Li3Zr4F19 (P-1): calculated and measured properties

Volume. Calculations give 13.21 Å³/atom with r²SCAN. Measurements give 13.19 Å³/atom (294 K, diffraction).